Simulation summary

TaFeGa5 in P4/mmm, -2.25% biaxial strain in the (001) plane by r2SCAN (remark: doubtful: the k-mesh, or the interpolation on it, may be too coarse) -> density of states within about 0.2 eV of the Fermi level 0.403 states/eV per atom
ordered Ba0.5Ca0.5Zn in R3m by HSE06 -> volume 34.9 Å³ per atom
Mg3HgN2O in P4/mmm by PBEsol -> bulk modulus 122 GPa
xenon in Fm-3m by TPSS -> electron effective mass 0.47 electron masses
n-butane (C4H10), biaxial ε∥ = -2.4%, (001) plane by MGGAC -> electron effective mass 2.10 electron masses
K2SnH5F in I4mm by SevenNet-0 (machine-learned potential) -> volume 16.6 Å³ per atom
Sn3HgS4 in P-43m by PBEsol -> lowest optical phonon at the zone centre (negative if imaginary) -113.7 cm⁻¹
TiAuTl2 in P4/mmm by MACE-MPA-0 (machine-learned potential) -> shear modulus (Hill average) 20.51 GPa, Young's modulus (Hill average) 55.94 GPa, elastic constant C11 89.70 GPa, elastic constant C12 53.67 GPa, elastic constant C13 59.86 GPa, elastic constant C33 92.20 GPa
Ni3Sn2Bi in Cmcm by r2SCAN -> density 9.742 g/cm³, mean distance to the nearest neighbour 2.572 Å, lattice constant a 12.04 Å, lattice constant b 6.934 Å, lattice constant c 5.082 Å, mean distance from the Bi site to its 6 nearest neighbours 2.663 Å
AsOF in Cc, +2% biaxial strain in the (100) plane by TASK -> electron effective mass 1.05 electron masses
MnZnCd2In3 in C2/m by r2SCAN+rVV10 (remark: doubtful) -> density of states within about 0.2 eV of the Fermi level 0.375 states/eV per atom
ScFeGe in I4/mmm, in the ferromagnetic phase by LDA -> density of states within about 0.4 eV of the Fermi level 0.644 states/eV per atom, largest spin moment on one atom 0.000 μB; vs expt.: ScFeGe (P-62m): ordered moment = 0.53 μB (for Fe, at 4 K, by neutron diffraction, on a single crystal)